Computed values

* GaW4S8 (space group F-43m), -0.75% biaxial strain in the (001) plane: vdW-DF2 (remark: doubtful: the average over energy may be far from the value at the Fermi level itself, and can even change the other way) density of states within about 0.4 eV of the Fermi level 0.377 states/eV per atom
* NiPtIr2Si4 (space group Pm), -3% biaxial strain in the (100) plane: r2SCAN longest distance from Ir to its first shell of neighbours 2.853 Å, strain normal to the (100) plane 2.383 %
* monoclinic CoGe (space group C2/m), +4.5% biaxial strain in the (001) plane, other dimensions held: PBE mean distance to the nearest neighbour 2.453 Å, shortest distance from Ge to its first shell of neighbours 2.446 Å, longest distance from Ge to its first shell of neighbours 2.671 Å
* lead hafnate (space group P4mm): SevenNet-0 (machine-learned potential) volume 15 Å³ per atom [measured: PbHfO3 (Pbam): volume 14.12 Å³/atom (diffraction)]
* Pb2ScSbO6 (space group Amm2): PBEsol volume 13 Å³ per atom
* NbBiLi2O6 (space group R3), +2% biaxial strain in the (10-10) plane, other dimensions held: PBE (remark: doubtful) hole mass (harmonic mean over directions) 3.109 m_e
* wurtzite cadmium sulphide: SevenNet-0 (machine-learned potential) volume 26 Å³ per atom [measured: volume 25.12 Å³/atom (diffraction)]
* Ru4Pt2NiAl7 (space group P4mm): r2SCAN formation energy -0.9 eV per atom